Calculated properties

Formula; Space group; Case; Theory; Remark; Result; experimental value
ZnMgSe₂; Pmn2₁; -; HSEsol; -; enthalpy of formation -1.12 eV per atom; -
KSbP2S6; P21; (10-2) surface; DFT-r2SCAN; -; surface energy γ 0.15 J m⁻²; -
tetragonal HfSrO₃; -; -; DFT-HSE06; -; calculated min. direct gap 5.81 eV; HfSrO3 (Pnma): band gap = 6.1 eV (film, spectroscopic ellipsometry)
Hf2SnN MAX phase; P63/mmc; -; DFT-r2SCAN; -; enthalpy of formation -1.09 eV per atom; -
Ba4IrO6; R-3c; (11-20) surface; the study of adsorption in HSE06 (starting from r2SCAN's structures); -; HSE06 ΔE_ads(H) -1.10 eV; -
Al₅AgSe₈; F-43m; -; DD-r2SCANH with spin-orbit coupling; -; calculated energy gap 1.69 eV; -
domeykite (Cu₃As); -; -; DFT-PBEsol; -; magnetic moment per atom 0.00 μB per atom; -
HgCu₂GeSeS₃(010) surface; Cm; -; the study of adsorption in HSE06 (starting from r2SCAN's structures); -; energy of adsorption of CO from the Heyd–Scuseria–Ernzerhof (HSE06) functional -0.60 eV; -
BeZn₃S₄; I-42m; -; r2SCAN+rVV10; -; enthalpy of formation -1.03 eV per atom; -
Co₄Zr₄Ge₇; I4/mmm; -; DFT-r2SCAN; -; "shear modulus of elasticity 100 GPa; modulus of elasticity 245 GPa"; -
LiNbO3-type NiPbO₃; -; -; DFT-r2SCAN; -; magnetic moment per atom 0.00 μB per atom; -
Sr2Rh3Ga9; C2/c; -; DFT-r2SCAN; -; "crystallographic density Dx 7.49 g/cm^3; energy relative to the most stable decomposition products 13 meV/atom; cohesive energy 3.85 eV per atom; D(EF) 0.35 per eV per atom"; -
Sn₃Bi₂Te₆; R-3m; -; DFT-r2SCAN; -; magnetic moment per atom 0.00 μB per atom; -
orthorhombic InAgS₂; -; -; G0W0@r2SCAN; -; calculated difference between the direct and fundamental G0W0 band gaps without excitonic effects 0.00 eV; -
GaV₄C₃; P6₃/mmc; -; DFT-r2SCAN; -; "crystallographic density Dx 6.22 g/cm^3; energy relative to the most stable decomposition products 0 meV/atom; cohesive energy 6.15 eV per atom; D(EF) 0.36 per eV per atom"; -
NaGeSbO₅; C2/c; -; DFT-r2SCAN; -; ε_elec from r2SCAN 3.32; -
Nb₂Ta₂C₃; R-3m; -; DFT-r2SCAN; -; enthalpy of formation -0.69 eV per atom; -
PdCa₇Sr₂₄O₃₂; R3m; -; DFT-r2SCAN; -; "shear modulus of elasticity 60 GPa; modulus of elasticity 147 GPa"; -
SnGa₂S; I-42d; -; DFT-r2SCAN; -; compression modulus 53 GPa; -
Cd₂Ti₄N(100) surface; Fd-3m; -; DFT-r2SCAN; -; surface energy γ 1.30 J m⁻²; -
LiCu3; I4/mmm; -; DFT-r2SCAN; -; "shear modulus of elasticity 43 GPa; modulus of elasticity 113 GPa"; -
Ga₄Se₃S(0001) surface; P-6m2; -; HSE06, as a correction to r2SCAN+rVV10; -; "IP_HSE06 5.45 eV; E_vac − E_CBM (HSE06, most stable face) 3.61 eV"; -
CrHfGe; P-62m; -; DFT-r2SCAN; -; volume 16.4 Å³/atom; -
V₄MgO₈; P-1; -; r2SCAN+U; -; enthalpy of formation -2.51 eV per atom; -
InF3; R-3c; (01-15) surface; DFT-r2SCAN; may be polar; surface energy γ 0.98 J m⁻²; -
Ag₂PtS; Cmcm; -; DFT-r2SCAN; -; enthalpy of formation -0.15 eV per atom; -
rutile HfO₂; -; face: (3 0 1); r2SCAN+rVV10; -; "area-averaged γ of the equilibrium crystal shape (ECS) 1.71 J m⁻²; area fraction of the dominant facet family in the Wulff shape 39 %; flatness of the Wulff construction 1; elongation ratio of the Wulff shape 1.23; particle sphericity from the Wulff construction 0.93; formation energy E_f of 5 nm NPs -3.639 eV per atom"; -
ScLuO₃; P6₃cm; -; DFT-HSE06; -; "calculated min. direct gap 4.71 eV; calculated energy gap including spin-orbit interaction 4.69 eV"; -
AuCd-type IrMo(100) surface; -; -; DFT-r2SCAN; -; WF 4.81 eV; -
GaCsS₃; P2₁/c; gap: HSE06; the Bethe-Salpeter equation (on r2SCAN's bands, from HSE06's gap); -; E_opt (lowest bright exciton, band gap from HSE06) 2.86 eV; -
Ti₄ZrPb₅O₁₅; Cmm2; -; r2SCAN+U; -; enthalpy of formation -2.60 eV per atom; -
Ti₃Sm₂Na₂O₁₀(001) surface; I4/mmm; -; the study of adsorption in HSE06+D4 (starting from r2SCAN's structures); -; CO adsorption energy (HSE06+D4) -0.22 eV; -